Formula  Symmetry  Case  Theory  Lowest direct QP gap from one-shot GW starting from r2SCAN [eV]  r2SCAN-based G0W0 direct–fundamental gap difference [eV]  expt.
LiVWO₆  R3, rhombohedral  start: r²SCAN  G0W0@r2SCAN  4.15  0.07  -
CaAl₂P₂  P6₃/mmc, hexagonal  start: r²SCAN  G0W0@r2SCAN  2.72  1.49  -
K₂AuSb  Cmcm, orthorhombic  -  G0W0@r2SCAN  2.01  0.14  -
Ca₅P₈  C2/m, monoclinic  -  G0W0@r2SCAN  2.18  0.05  -
Ca₅(BO₃)₃F  Cm, monoclinic  -  G0W0@r2SCAN  7.32  0.00  -
LiMgH₃  Pna2₁, orthorhombic  -  G0W0@r2SCAN  6.42  0.16  -
ordered Hf₀.₅Ti₀.₅O₂  I-4m2, tetragonal  -  G0W0@r2SCAN  4.33  0.36  -
chalcopyrite ZnGeAs₂  I-42d, tetragonal  start: r²SCAN  G0W0@r2SCAN  1.12  0.00  band gap 1.15 eV (chalcopyrite, 300 K)
TlClO3  R3m  start: r²SCAN  G0W0@r2SCAN  7.03  0.02  -
LiNbRhGa  F-43m  start: r²SCAN  G0W0@r2SCAN  1.29  0.60  -
TaI₃F₆  P1, triclinic  start: r²SCAN  G0W0@r2SCAN  3.69  0.00  -
PbTiO₃  R3m, rhombohedral  start: r²SCAN  G0W0@r2SCAN  3.80  0.10  -
RbAlSe₂  I-42d, tetragonal  -  G0W0@r2SCAN  4.52  0.00  -
Na₃POS₃  Cmc2₁, orthorhombic  -  G0W0@r2SCAN  5.39  0.00  -
RbSiH3  R3m  -  G0W0@r2SCAN  5.28  0.26  -
NaLi2TaS4  I-42m  -  G0W0@r2SCAN  4.77  0.31  -
alpha-CdIn₂Se₄  -  -  G0W0@r2SCAN  2.10  0.00  smallest direct gap 1.72 eV (photocurrent spectral response in a photoelectrochemical cell)
NaZr₂Se₃Br₃  P31m, trigonal  -  G0W0@r2SCAN  3.62  0.06  -
Na₂CoAlO₄  P2/m, monoclinic  start: r²SCAN  G0W0@r2SCAN  3.35  0.00  -
Y₃GaS₆  Cmc2₁, orthorhombic  -  G0W0@r2SCAN  3.61  0.02  band gap 2.88 eV (powder, optical absorption edge)
Zr₂HS₃Br₃  Cm, monoclinic  -  G0W0@r2SCAN  3.21  0.08  -
ZnBr₂  P3₁21, trigonal  -  G0W0@r2SCAN  5.62  0.00  -
LaZnSbO  P4/nmm, tetragonal  -  G0W0@r2SCAN  0.79  0.00  -
NaMg₂As₂H  P3m1, trigonal  start: r²SCAN  G0W0@r2SCAN  2.21  0.00  -